Simulation summary

| Crystal | Space group | Case | Theory | Remark | Result | observed |
|---|---|---|---|---|---|---|
| K2CuCl4 | P4/mmm | - | r2SCAN+rVV10 | not the ground state | largest spin moment on one atom 0.555 μB | - |
| CuV<sub>2</sub>O<sub>5</sub> | Cmcm, #63 | - | DFT-r2SCAN | - | largest spin moment on one atom 0.730 μB | - |
| Zr<sub>2</sub>V<sub>3</sub>N<sub>5</sub> | R-3m, #166 | - | DFT (LDA) | doubtful | largest spin moment on one atom 0.000 μB | - |
| AlSbFe<sub>2</sub>O<sub>6</sub> | R3, #146 | - | DFT-PBE | - | largest spin moment on one atom 3.444 μB | - |
| ZrVN<sub>2</sub> | P4/mmm, #123 | - | DFT (LDA) | doubtful | largest spin moment on one atom 0.000 μB | - |
| LiFeHf<sub>2</sub>F<sub>11</sub> | C2/m, #12 | - | DFT-r2SCAN | - | largest spin moment on one atom 3.720 μB | - |
| Li<sub>2</sub>NiW<sub>2</sub>O<sub>8</sub> | P-1, #2 | biaxially strained by -1% in the (010) plane | DFT-PBEsol | - | largest spin moment on one atom 1.514 μB; energy relative to the unstrained cell 1.844 meV/atom; mean in-plane stress, positive in tension -2.399 GPa | Li2NiW2O8 (P-1): ordered moment 1.8 μB (for Ni, at 1.5 K, by neutron diffraction, on a powder) |
| Lu<sub>6</sub>Ni<sub>2</sub>Ga | Immm, #71 | - | DFT-PBE | - | largest spin moment on one atom 0.000 μB | - |
| CoTiO3 | R-3 | +3% biaxial strain in the (10-10) plane | PBE0 | - | largest spin moment on one atom 2.611 μB | unstrained CoTiO3 (ilmenite, R-3): ordered moment 3.08 μB (for Co, 1.5 K, neutron powder diffraction) |
| LiMnRhO<sub>4</sub> | Imma, #74 | -2% [100] uniaxial strain | DFT-r2SCAN | - | largest spin moment on one atom 2.870 μB | - |
| monoclinic MnSb<sub>2</sub>S<sub>4</sub> | - | biaxially strained by -1.5% in the (001) plane | HSEsol | - | largest spin moment on one atom 4.450 μB | - |
| Sc<sub>2</sub>Co<sub>12</sub>P<sub>7</sub> | P-6, #174 | - | DFT-PBE | - | largest spin moment on one atom 0.750 μB | - |
| La<sub>2</sub>VO<sub>5</sub> | I4/m, #87 | - | PBE+U | - | largest spin moment on one atom 0.360 μB | - |
| Hf<sub>2</sub>V<sub>3</sub>In<sub>4</sub> | P6<sub>3</sub>/mcm, #193 | - | DFT-PBE | - | largest spin moment on one atom 2.070 μB | - |
| VTiO4 | Cmmm | - | DFT-HSE06 | - | largest spin moment on one atom 0.793 μB | - |
| Ba<sub>2</sub>CrMnO<sub>6</sub> | Fm-3m, #225 | - | PBE+U | - | largest spin moment on one atom 2.970 μB | - |